DFT results

Mo4S5Se3 (P3m1) (+1% biaxial strain in the (0001) plane) was studied in PBE+D3(BJ) (remark: without LO-TO splitting), where its ω_max(Γ) equals 455 cm^-1.
AlGaP2 (P3m1) (at 1.5 GPa) was studied in PBE (remark: without LO-TO splitting), where its ω_max(Γ) equals 435 cm^-1.
Experimentally, GeMgO3 (R-3) has a highest zone-centre phonon of 719 cm⁻¹ (powder, 293 K, Raman spectroscopy). Within PBE+D3(BJ), GeMgO3 (P4mm) (remark: without LO-TO splitting) is found to have an ω_max(Γ) of 754 cm^-1.
When InP (F-43m) is measured, the highest zone-centre phonon is 302 cm⁻¹ (zinc blende, confocal micro-Raman). Within GFN1-xTB (tight binding), InP (remark: without LO-TO splitting) is found to have an ω_max(Γ) of 333 cm^-1.
Within r²SCAN, GePt2SiTi2 (P-4m2) (-1.2% uniaxial strain along [100]) (remark: without LO-TO splitting) is found to have an ω_max(Γ) of 341 cm^-1.
Within SevenNet-0 (machine-learned potential), Cu2KO4Y (Amm2) (remark: without LO-TO splitting) is found to have an ω_max(Γ) of 621 cm^-1.
In the lab, unstrained HgSe (F-43m) shows a highest zone-centre phonon of 132 cm⁻¹ (far-infrared reflectivity). zincblende HgSe (+2.4% biaxial strain in the (001) plane) was studied in LDA (remark: doubtful: differences from other cells or methods may come from unequal k-meshes, smearings or other settings; without LO-TO splitting), where its ω_max(Γ) equals 137 cm^-1.
Within PET-MAD-S 1.6 (machine-learned potential), Br3ClLi4 (Pm-3m) (remark: without LO-TO splitting) is found to have an ω_max(Γ) of 222 cm^-1.
AlF4K (I-4m2) was studied in PBE (remark: without LO-TO splitting), where its ω_max(Γ) equals 759 cm^-1.
Within MACE-MPA-0 (machine-learned potential), AlCu2O4Sc (P2/m) (remark: without LO-TO splitting) is found to have an ω_max(Γ) of 691 cm^-1.
BaO2Sr (R-3m) (-4.5% biaxial strain in the (0001) plane) was studied in PBEsol+D3(BJ) (remark: without LO-TO splitting), where its ω_max(Γ) equals 458 cm^-1.
Within PET-OMat-S (machine-learned potential), rock-salt VC (Fm-3m) (remark: without LO-TO splitting) is found to have an ω_max(Γ) of 563 cm^-1.
Within PBEsol, AlCoNiTi (Pmmm) (remark: without LO-TO splitting) is found to have an ω_max(Γ) of 359 cm^-1.
Within PBE, InGa2NAs2 (P3m1) (remark: without LO-TO splitting) is found to have an ω_max(Γ) of 543 cm^-1.
When unstrained BaO3Ti (tetragonal perovskite, P4mm) is measured, the highest zone-centre phonon is 520 cm⁻¹ (powder, 300 K, Raman spectroscopy). tetragonal BaO3Ti (-1.5% biaxial strain in the (001) plane) was studied in PET-OMAD-S (machine-learned potential) (remark: without LO-TO splitting), where its ω_max(Γ) equals 554 cm^-1.
GeSi2Sn (P-4m2) (-1% biaxial strain in the (110) plane) was studied in PBEsol (remark: without LO-TO splitting), where its ω_max(Γ) equals 380 cm^-1.